Simulation summary

Be2Zn3S2Se3 (space group R3m) was studied in r2SCAN+rVV10, where its hole mass (harmonic mean over directions) equals 0.388 m_e. GaZnMg2Ba (space group I4mm, No. 107) was studied in PET-MAD-S 1.6 (machine-learned potential), where its formation energy equals -0.28 eV per atom. ZnCo4Hf3 (space group R-3m, No. 166) was studied in MACE-MPA-0 (machine-learned potential), where its elastic constant C44 equals 46.14 GPa, its Poisson's ratio (Hill average) equals 0.341, its longitudinal speed of sound in a polycrystal equals 4.474 km/s, its transverse speed of sound in a polycrystal equals 2.199 km/s and its elastic Debye temperature equals 301.0 K. Within hybrid DFT (HSE06), RbKCs2S2 (space group P-4m2, No. 115) is found to have a formation energy of -1.07 eV per atom. Cd2Cs2OSe2 (space group C2/m, No. 12) was studied in r2SCAN+D3(BJ), where its hole mass (harmonic mean over directions) equals 0.732 m_e. Within DFT (r2SCAN), AlZn2Rh4Ti (space group P4/mmm, No. 123) is found to have a density of states within about 0.2 eV of the Fermi level of 0.209 states/eV per atom. Within hybrid DFT (HSE06), LaLuCu2O2Se2 (space group P4mm) (+2% biaxial strain in the (100) plane, other dimensions held) is found to have a calculated band gap of 1.90 eV. Tl4SbBi3 (space group P-43m, No. 215) was studied in HSE12s, where its volume equals 39.7 Å³ per atom. Within RPA@r2SCAN, RhTiAs (space group F-43m, No. 216) is found to have a formation energy of -0.92 eV per atom. Within DFT (PBEsol), Th2NiMgN4 (space group Pmm2, No. 25) is found to have a lowest optical phonon at the zone centre (negative if imaginary) of 72.62 cm⁻¹. Within DFT (r2SCAN), Ca2Zn2S3Se (space group Pm) is found to have a volume of 24.5 Å³ per atom. PtPdK4H4 (space group Cmmm, No. 65) was studied in PET-MAD-S 1.6 (machine-learned potential) (remark: without LO-TO splitting), where its highest zone-center phonon equals 1959 cm⁻¹. NaK3Rb2F6 (space group C2, No. 5) was studied in r2SCAN+D3(BJ) (remark: doubtful: it includes the strain energy of another functional's geometry), where its energy of mixing from RbNa2F3 and RbK2F3 in the Immm structure equals 15.02 meV/atom. Within hybrid DFT (HSE06), LaHfIr2 (space group P4/mmm) is found to have an elastic constant C13 of 112.2 GPa, an elastic constant C33 of 304.6 GPa, an elastic constant C44 of 44.00 GPa, a Poisson's ratio (Hill average) of 0.329, a longitudinal speed of sound in a polycrystal of 3.953 km/s and a transverse speed of sound in a polycrystal of 1.997 km/s. B2CSe (space group I-42d, No. 122) (fixed B2CS cell) was studied in GW (G0W0@HSE06), where its calculated smallest direct gap equals 1.788 eV. Within PET-MAD-S 1.6 (machine-learned potential), AgMgBa (space group I4/mmm, No. 139) is found to have a shear modulus (Hill average) of 12.35 GPa, a Young's modulus (Hill average) of 32.12 GPa, an elastic constant C11 of 42.57 GPa, an elastic constant C12 of 20.56 GPa, an elastic constant C13 of 21.79 GPa and an elastic constant C33 of 31.10 GPa. Within DFT (r2SCAN), Cd3SSe2 (space group Cc, No. 9) is found to have a formation energy of -0.78 eV per atom. Within hybrid DFT (HSE06), red copper oxide (Cu2O) (space group Pn-3m, No. 224) (+1.5% equibiaxial strain in (111)) is found to have a calculated smallest direct gap of 2.004 eV. Experiment gives unstrained Cu2O (cuprite, Pn-3m) a band gap of 2.2 eV. Within DFT (r2SCAN), BePb2S3 (space group Immm) is found to have a lowest optical phonon at the zone centre (negative if imaginary) of -273.1 cm⁻¹. AgCaSeCl (space group R-3m, No. 166) (+1.5% equibiaxial strain in (0001)) was studied in mBJ, where its calculated smallest direct gap equals 2.830 eV. CsH (space group P63/mmc) was studied in AM05 (remark: without LO-TO splitting), where its highest zone-center phonon equals 691 cm⁻¹. Within HISS, TaTi3Au2 (space group Amm2) is found to have a volume of 17.0 Å³ per atom. Within PET-OMAD-S (machine-learned potential), Ti3Te2 (space group I4/mmm) (remark: doubtful: it includes the strain energy of another functional's geometry) is found to have a formation energy of -0.56 eV per atom. zinc aluminum selenide (ZnAl2Se4) (space group I-42m, No. 121) (-2% equibiaxial strain in (110)) was studied in HISS, where its volume equals 23.1 Å³ per atom. When unstrained ZnAl2Se4 (I-4) is measured, the volume is 23.58 Å³/atom (diffraction).